Within MACE-MPA-0 (machine-learned potential), Au2Pb5 (R-3m) is found to have a K$_{0}$ of 42 GPa.

Within DFT (PBEsol), orthorhombic Bi1 In2 O8 Sb1 (Immm, no. 71) is found to have a K$_{0}$ of 160 GPa.

orthorhombic Ag1 Ga1 O4 Zn2 (Ama2, no. 40) was studied in r2SCAN meta-GGA, where its ρ equals 6.075 g/cm^3, its avg. NN distance r$_{NN}$ equals 1.940 Å, its cell parameter a equals 6.503 Å, its b-axis lattice constant equals 6.560 Å and its lattice constant c equals 9.544 Å.

orthorhombic Pd3 Se1 (Cmcm, no. 63) was studied in r2SCAN meta-GGA, where its electronic density of states near the Fermi level (within about 0.2 eV) equals 0.348 states/eV per atom.

In3Al3P4As2 (P3m1) (+1% biaxial strain in the (0001) plane) was studied in HSE06 hybrid DFT, where its electron effective mass m* equals 0.12 mₑ.

Within PET-MAD-S 1.6 (machine-learned potential), monoclinic Te5 Tl2 (C2/m, no. 12) is found to have a K$_{0}$ of 19 GPa.

ε-MoO$_{3}$ (under +4.5% shear between [100] and [010]) was studied in vdW-DF-C09, where its computed E$_{g}$^dir equals 2.433 eV. In the lab, MoO3 (orthorhombic alpha-MoO3, Pnma) shows a smallest direct gap of 3.2 eV (nanostructure, diffuse reflectance spectroscopy).

monoclinic O9 Pb3 Sn1 Ti1 Zr1 (Cm, no. 8) was studied in DFT (PBEsol), where its hole eff. mass (directional harmonic avg.) equals 0.688 mₑ.

cubic Cu3 Sb1 (Pm$\bar{3}$m, no. 221) was studied in r2SCAN meta-GGA, where its electronic density of states near the Fermi level (within about 0.2 eV) equals 0.265 states/eV per atom and its mean Fermi velocity ⟨v$_{F}$⟩ equals 10.41 10⁵ m/s.

orthorhombic Ni3 S2 (Cmcm, no. 63) was studied in r2SCAN meta-GGA, where its cell parameter a equals 3.205 Å, its b-axis lattice constant equals 11.06 Å, its lattice constant c equals 6.780 Å, its ρ equals 6.637 g/cm^3 and its avg. NN distance r$_{NN}$ equals 2.280 Å. Experiment gives Ni3 S2 (heazlewoodite, R32) a density of 5.87 g/cm³ (calculated from X-ray cell).

Pd7Sn3 (C2/m) (+2% biaxial strain in the (001) plane) was studied in PET-OMat-S (machine-learned potential), where its volume equals 17.2 Å³ per atom.

Within PET-MAD-S 1.6 (machine-learned potential), rhombohedral Mg4 S5 Zn1 (R$\bar{3}$m, no. 166) is found to have an elastic constant C$_{44}$ of 45.36 GPa, a VRH Poisson's ratio of 0.257, a longitudinal sound velocity v$_{l}$ (polycrystalline) of 6.942 km s⁻¹, a S-wave velocity of the polycrystalline material of 3.968 km s⁻¹ and an elastic-constant Debye temperature T$_{D}$ of 506.7 K.

Within PBE+U, Gd7Cu8Ge10 (Cmmm) is found to have a computed lowest unoccupied minus highest occupied band energy on the Brillouin-zone sampling grid (can exceed the band gap, 0 if smaller than 0.1 eV) of 0.00 eV.

rhombohedral Mo1 Nb4 (R$\bar{3}$m, no. 166) was studied in DFT-LDA, where its electronic density of states near the Fermi level (within about 0.2 eV) equals 1.072 states/eV per atom.

Within DFT (PBEsol), rhombohedral B6 Ca1 O12 Pb2 (R$\bar{3}$, no. 148) (remark: doubtful) is found to have an electron effective mass m* of 1.94 mₑ.

Within DSH, trigonal Hg1 O1 (P3$_{2}$21, no. 154) (ε$_{biax}$ = -1.5% in the (10$\bar{1}$0) plane) is found to have a computed E$_{g}$^dir of 3.291 eV.

Within r2SCAN meta-GGA, TiNb4C4 (I4/m) (-1% uniaxial strain along [110]) is found to have an electronic density of states near the Fermi level (within about 0.2 eV) of 0.440 states/eV per atom, a strain-induced change in total energy of 1.474 meV per atom and a uniaxial normal stress (compression negative) of -3.983 GPa.

Within WC, monoclinic Hf1 Si8 Ta2 Ti1 (P2, no. 3) is found to have an electronic density of states near the Fermi level (within about 0.4 eV) of 0.274 states/eV per atom.

rhombohedral Sb2 Se2 Te1 (R3m, no. 160) (under +1.5% shear between [11$\bar{2}$0] and [1$\bar{1}$00]) was studied in PBEsol+D3(BJ), where its strain-induced change in total energy equals 0.709 meV per atom and its σ$_{shear}$ equals 0.563 GPa.

Within TASK, tetragonal Cd1 Cu2 Hf1 Se4 (I$\bar{4}$2m, no. 121) is found to have a computed VBM–CBM gap of 1.45 eV.

tetragonal Cd5 Se1 Te4 (I$\bar{4}$m2, no. 119) was studied in SevenNet-l3i5 (machine-learned potential), where its formation energy equals -0.50 eV atom⁻¹.

Within r2SCAN meta-GGA, tetragonal Ag1 Cd2 Ga1 Te4 (I$\bar{4}$2m, no. 121) is found to have a hole eff. mass (directional harmonic avg.) of 0.220 mₑ.

Zn2Hf2GeO8 (C2/m) was studied in DFT-LDA, where its formation energy equals -2.70 eV atom⁻¹.

Bi2Se3 (R-3m) was studied in PET-OMAD-S (machine-learned potential), where its volume equals 26.6 Å³ per atom. When Bi2Se3 (R-3m) is measured, the volume is 28.38 Å³/atom (diffraction).